Simulation summary

With PBE, we obtain for Ti$_{2}$Fe$_{4}$SnC (space group P4/mmm, No. 123) (pressure: 10 GPa) a density of states at the Fermi level of 0.208 states/eV per atom. Calculations on TiNi (space group P4/nmm, No. 129) ((001) biaxial strain, ε = +2%) with LDA yield a density of states at the Fermi level of 1.204 states/eV per atom, a mean Fermi velocity of 2.204 10⁵ m/s, an energy relative to the unstrained cell of 7.888 meV/atom and a mean in-plane stress, positive in tension of 4.851 GPa. With LAK, we obtain for RuNiAl$_{2}$ (space group P4/mmm, No. 123) (+2.4% [001] uniaxial strain) a density of states at the Fermi level of 0.349 states/eV per atom and a mean Fermi velocity of 5.189 10⁵ m/s. With PBE, we obtain for MgCoTe$_{2}$ (space group P$\bar{4}$m2, No. 115) (remark: not the ground state) a density of states at the Fermi level of 0.965 states/eV per atom and a mean Fermi velocity of 2.857 10⁵ m/s. With r2SCAN, we obtain for TaNb (space group Cmmm, No. 65) (in the TaMo lattice) a density of states at the Fermi level of 1.247 states/eV per atom, a mean Fermi velocity of 5.820 10⁵ m/s, a shear modulus (Hill average) of 54.39 GPa, a Young's modulus (Hill average) of 152.1 GPa, a Poisson's ratio (Hill average) of 0.398 and a longitudinal speed of sound in a polycrystal of 4.851 km/s. Calculations on NiSi$_{2}$ (space group Fm$\bar{3}$m, No. 225) (+3% equibiaxial strain in (111), other strain components zero) with vdW-DF-C09 yield a density of states at the Fermi level of 0.317 states/eV per atom, a mean Fermi velocity of 6.950 10⁵ m/s, an energy relative to the unstrained cell of 23.44 meV/atom and a mean in-plane stress, positive in tension of 8.740 GPa. With PBE+D3(BJ), we obtain for MgP2TiS6 (space group C2) (remark: not the ground state) a density of states at the Fermi level of 0.387 states/eV per atom, a spin polarisation near the Fermi level of 49.59 % and a largest spin moment on one atom of 1.054 μB. With PBE, we obtain for TiNbO$_{4}$ (space group Cmmm, No. 65) a density of states at the Fermi level of 0.670 states/eV per atom. With optB88-vdW, we obtain for TiTa$_{3}$C$_{4}$ (space group Pmmm, No. 47) (in the ZrTa$_{3}$C$_{4}$ lattice) (remark: doubtful: the k-mesh, or the interpolation on it, may be too coarse) a density of states at the Fermi level of 0.377 states/eV per atom. With PBEsol, we obtain for L11 NiCu (space group R-3m) a density of states at the Fermi level of 0.784 states/eV per atom and a mean Fermi velocity of 3.875 10⁵ m/s. With PBE, we obtain for Al (space group Fm-3m) (-1.2% biaxial strain in the (110) plane) a density of states at the Fermi level of 0.404 states/eV per atom, a mean Fermi velocity of 14.34 10⁵ m/s, an energy relative to the unstrained cell of 0.713 meV/atom and a mean in-plane stress, positive in tension of -1.067 GPa. Calculations on δ-TiN (+2% [001] uniaxial strain) with PBE+D3(BJ)-ATM yield a density of states at the Fermi level of 0.423 states/eV per atom, a mean Fermi velocity of 7.104 10⁵ m/s, an energy relative to the unstrained cell of 6.779 meV/atom and a uniaxial stress, positive in tension of 10.95 GPa. With PBEsol, we obtain for HfN (space group P63/mmc) (-0.5% biaxial strain in the (0001) plane) a density of states at the Fermi level of 0.278 states/eV per atom, an energy relative to the unstrained cell of 1.385 meV/atom and a mean in-plane stress, positive in tension of -3.307 GPa. Calculations on TaZrSi2 (space group R-3m) (-2% biaxial strain in the (0001) plane) with WC yield a density of states at the Fermi level of 0.626 states/eV per atom. With r2SCAN, we obtain for δ-NbN a density of states at the Fermi level of 0.462 states/eV per atom, a shear modulus (Hill average) of 138.6 GPa, a Young's modulus (Hill average) of 363.9 GPa, an elastic constant C11 of 689.3 GPa, an elastic constant C12 of 142.1 GPa and an elastic constant C44 of 84.60 GPa. Experiment gives it a shear modulus of 165 GPa (Voigt average of elastic constants measured by neutron scattering), a Young's modulus of 360 GPa (cubic, 298 K), a C11 of 608 GPa (295 K, neutron scattering), a C12 of 134 GPa (295 K, neutron scattering) and a C44 of 117 GPa (295 K, neutron scattering). With PBEsol, we obtain for Hg$_{6}$PAs$_{3}$ (space group R$\bar{3}$m, No. 166) a density of states at the Fermi level of 0.479 states/eV per atom. Calculations on 1T-NbTe$_{2}$ (space group P$\bar{3}$m1, No. 164) with PBE+D3(BJ) yield a density of states at the Fermi level of 0.663 states/eV per atom and a mean Fermi velocity of 4.606 10⁵ m/s. With PBE, we obtain for ZrWC$_{2}$ (space group P4/mmm, No. 123) a density of states at the Fermi level of 0.371 states/eV per atom and a mean Fermi velocity of 7.323 10⁵ m/s. With vdW-DF2, we obtain for TiVO$_{4}$ (space group Cmmm, No. 65) (in the WVO$_{4}$ lattice) a density of states at the Fermi level of 0.423 states/eV per atom, a spin polarisation near the Fermi level of 100 % and a largest spin moment on one atom of 1.052 μB. With LDA, we obtain for FeZnTe$_{2}$ (space group R3m, No. 160) (remark: not the ground state) a density of states at the Fermi level of 1.417 states/eV per atom, a mean Fermi velocity of 1.666 10⁵ m/s, a spin polarisation near the Fermi level of -72.59 % and a largest spin moment on one atom of 2.551 μB. Calculations on PtNi3Ge4 (space group Pm) (+4.5% biaxial strain in the (001) plane, other dimensions held) with vdW-DF-cx yield a density of states at the Fermi level of 0.369 states/eV per atom. With PBE+D3(BJ), we obtain for TaSnSe$_{4}$ (space group P2/m, No. 10) (+4.5% [001] uniaxial strain) a density of states at the Fermi level of 0.509 states/eV per atom, an energy relative to the unstrained cell of 13.15 meV/atom and a uniaxial stress, positive in tension of 3.778 GPa. With r2SCAN, we obtain for GeSe (space group P6$_{3}$/mmc, No. 194) a density of states at the Fermi level of 0.123 states/eV per atom. With PBE, we obtain for Nb$_{2}$HfCN$_{2}$ (space group I4/mmm, No. 139) a density of states at the Fermi level of 0.434 states/eV per atom. Calculations on AuSbS$_{2}$ (space group C2/m, No. 12) (pressure: 1.5 GPa) with r2SCAN yield a density of states at the Fermi level of 0.209 states/eV per atom and a mean Fermi velocity of 8.213 10⁵ m/s. Calculations on LuAuSn (space group P63mc) with PBE yield a density of states at the Fermi level of 0.146 states/eV per atom. With PBE, we obtain for In$_{2}$CO (space group P3m1, No. 156) a density of states at the Fermi level of 0.193 states/eV per atom and a mean Fermi velocity of 4.329 10⁵ m/s. With rVV10, we obtain for Ge$_{2}$ScGaTe$_{5}$ (space group P3m1, No. 156) (pressure: 3 GPa) a density of states at the Fermi level of 0.413 states/eV per atom. Calculations on CaCu5-type LaCu$_{5}$ (space group P6/mmm, No. 191) with r2SCAN yield a density of states at the Fermi level of 0.645 states/eV per atom. With r2SCAN, we obtain for CuCoPtNi (space group Pmmm, No. 47) a density of states at the Fermi level of 0.596 states/eV per atom, a mean Fermi velocity of 4.849 10⁵ m/s, a spin polarisation near the Fermi level of -55.30 % and a largest spin moment on one atom of 2.125 μB. With WC, we obtain for TiMo (space group Pm-3m) a density of states at the Fermi level of 1.896 states/eV per atom and a mean Fermi velocity of 4.123 10⁵ m/s. With LDA, we obtain for SrCd$_{2}$Sb$_{2}$ (space group P$\bar{3}$m1, No. 164) a density of states at the Fermi level of 0.028 states/eV per atom.